1. InSnF$_3$ in P2$_1$/m, #11: DFT (r2SCAN) r²SCAN energy gap without spin-orbit interaction 1.82 eV
2. CsBiHgTe$_3$ in Cmcm, #63: DFT (r2SCAN) r²SCAN energy gap without spin-orbit interaction 0.78 eV
3. Y2CSe in R-3m: DFT (r2SCAN) r²SCAN energy gap without spin-orbit interaction 0.10 eV
4. Rb$_2$Ag$_2$SiS$_4$ in C2/c, #15: DFT (r2SCAN) r²SCAN energy gap without spin-orbit interaction 2.90 eV
5. BF$_3$ in P2$_1$/c, #14: DFT (r2SCAN) r²SCAN energy gap without spin-orbit interaction 9.45 eV
6. Sn2O(SO4) in P-421c: DFT (r2SCAN) r²SCAN energy gap without spin-orbit interaction 3.95 eV
7. LaCuZr$_2$N$_4$ in Cmcm, #63: DFT (r2SCAN) r²SCAN energy gap without spin-orbit interaction 0.33 eV
8. ZnSb$_2$ in P2$_1$/c, #14: DFT (r2SCAN) r²SCAN energy gap without spin-orbit interaction 0.57 eV
9. Cs$_2$AuPS$_4$ in Pbcm, #57: DFT (r2SCAN) r²SCAN energy gap without spin-orbit interaction 2.35 eV
10. Ba$_3$Lu$_2$O$_5$S in P4/mmm, #123: DFT (r2SCAN) r²SCAN energy gap without spin-orbit interaction 3.28 eV
11. C$_{11}$H$_{12}$Cl$_3$NO$_3$ in P$\bar{1}$, #2: DFT (r2SCAN) r²SCAN energy gap without spin-orbit interaction 3.91 eV
12. Cs$_4$ZnGe$_2$O$_7$ in P$\bar{1}$, #2: DFT (r2SCAN) r²SCAN energy gap without spin-orbit interaction 2.95 eV
13. K2ZnGeBr6 in R3: DFT (r2SCAN) r²SCAN energy gap without spin-orbit interaction 3.01 eV
14. CaCl2 in Pbcn: DFT (r2SCAN) r²SCAN energy gap without spin-orbit interaction 6.18 eV [experiment: CaCl2 (Pnnm): band gap = 10.5 eV (single crystal, XPS and quantum yield)]
15. CuAuSe$_4$ in P2$_1$/m, #11: DFT (r2SCAN) r²SCAN energy gap without spin-orbit interaction 0.11 eV [experiment: optical gap = 0.52 eV (roughly, at room temperature, by diffuse reflectance)]
16. BaSrNH in R3m: DFT (r2SCAN) r²SCAN energy gap without spin-orbit interaction 1.94 eV
17. SbPSe$_3$ in Pnma, #62: DFT (r2SCAN) r²SCAN energy gap without spin-orbit interaction 0.46 eV
18. AlTeI in C2/m, #12: DFT (r2SCAN) r²SCAN energy gap without spin-orbit interaction 2.05 eV
19. KPbBrF2 in Cmcm: DFT (r2SCAN) r²SCAN energy gap without spin-orbit interaction 4.61 eV
20. LiAgP$_2$S$_6$ in C2/c, #15: DFT (r2SCAN) r²SCAN energy gap without spin-orbit interaction 2.00 eV
21. Li$_{10}$B$_{14}$O$_{25}$Cl$_2$ in F23, #196: DFT (r2SCAN) r²SCAN energy gap without spin-orbit interaction 7.06 eV
22. C$_6$H$_2$Ag$_2$N$_2$O$_4$ in P4$_3$, #78: DFT (r2SCAN) r²SCAN energy gap without spin-orbit interaction 1.69 eV
23. hexagonal BiPO4 in P3121: DFT (r2SCAN) r²SCAN energy gap without spin-orbit interaction 4.94 eV [experiment: BiPO4 (P21/c): band gap = 3.92 eV (powder, diffuse reflectance)]
24. Ba$_2$TiS$_4$ in I4/mmm, #139: DFT (r2SCAN) r²SCAN energy gap without spin-orbit interaction 0.16 eV
25. WMoSe4 in P-3m1: DFT (r2SCAN) r²SCAN energy gap without spin-orbit interaction 1.01 eV [experiment: Mo0.5W0.5Se2 (monolayer, P63/mmc): optical gap = 1.57 eV (monolayer, 300 K, photoluminescence)]
26. Ni2In-type CaF2 in P63/mmc: DFT (r2SCAN) r²SCAN energy gap without spin-orbit interaction 6.94 eV [experiment: CaF2 (Fm-3m): band gap = 12.0 eV]
27. C$_{12}$H$_{13}$N$_3$O$_4$S in P$\bar{1}$, #2: DFT (r2SCAN) r²SCAN energy gap without spin-orbit interaction 1.22 eV
28. Rb2Ni3S4 in Fmmm: DFT (r2SCAN) r²SCAN energy gap without spin-orbit interaction 1.02 eV
29. C$_{14}$H$_{12}$BrF$_3$O$_2$ in P2$_1$, #4: DFT (r2SCAN) r²SCAN energy gap without spin-orbit interaction 4.17 eV
30. La$_2$O$_2$Se in P$\bar{3}$m1, #164: DFT (r2SCAN) r²SCAN energy gap without spin-orbit interaction 2.76 eV
31. CsTl(SO$_4$)$_2$ in P$\bar{3}$, #147: DFT (r2SCAN) r²SCAN energy gap without spin-orbit interaction 3.15 eV
32. LiBrF$_4$ in I$\bar{4}$, #82: DFT (r2SCAN) r²SCAN energy gap without spin-orbit interaction 3.84 eV